Compound  Symmetry  Theory  Atomic volume [A^3/atom]  experiment
Ta₅Mo₄Au  #123  r2SCAN meta-GGA  16.9  -
Pd₅CuGa₆  #65  r2SCAN meta-GGA  14.4  -
C₁₃H₁₂ClN₃O₃  #9  r²SCAN+rVV10  9.6  -
SrPt₂AlSn  #11  r2SCAN meta-GGA  21.6  -
NbVPd  #2  r2SCAN meta-GGA  15.3  -
Zr₂Ru₅GaB₂  #127  r2SCAN meta-GGA  13.3  -
NaCu₃VS₄  #215  r2SCAN meta-GGA  19.4  -
K₄SnBr₆  #167  r²SCAN+rVV10  33.9  -
CoV₂F₉  #5  r²SCAN+U  14.4  -
BaScPuO6  P-31c  r2SCAN meta-GGA  16.6  -
Rb₂AcTa₂O₇  #139  r2SCAN meta-GGA  15.4  -
GdURu2  P4/mmm  r2SCAN meta-GGA  19.8  -
Ca₂Mg₃Pt₂  #12  r2SCAN meta-GGA  22.2  -
K₄P₂Se₆·4H₂O  #64  r2SCAN meta-GGA  18.6  -
C₆H₈N₂OS  #14  r²SCAN+rVV10  9.9  volume 10.33 Å³/atom (150 K, diffraction)
La₂Rh₃GaSi₄  #115  r2SCAN meta-GGA  17.9  -
TaCr₃Pt₁₂  #123  r2SCAN meta-GGA  15.1  -
PbAlRuO₆  #163  r2SCAN meta-GGA  11.1  -
LaInSn₂Cl₈  #2  r²SCAN+rVV10  30.9  -
Nb₄RhPt₃  #123  r2SCAN meta-GGA  16.0  -
MoPd₃Pt₃  #176  r2SCAN meta-GGA  15.1  -
EuRuGe  #129  r2SCAN meta-GGA  21.5  -
CaLa₂Sc  #166  r2SCAN meta-GGA  35.2  -
SrHfBr6  C2/m  r²SCAN+rVV10  33.5  -
CaLa₃Rh₂  #12  r2SCAN meta-GGA  31.9  -
Cu₂ZnIrO₆  #146  r2SCAN meta-GGA  10.1  -
Pd₅InGe  #123  r2SCAN meta-GGA  16.1  -
BaAgPb₂F₈  #2  r2SCAN meta-GGA  17.4  -
SrSnS₂  #123  r²SCAN+rVV10  25.7  -
CoRuAlSi  #47  r2SCAN meta-GGA  11.8  -
MoSi2-type FeAl₂  #139  r2SCAN meta-GGA  12.7  -
BaRhSi₂  #63  r2SCAN meta-GGA  21.7  -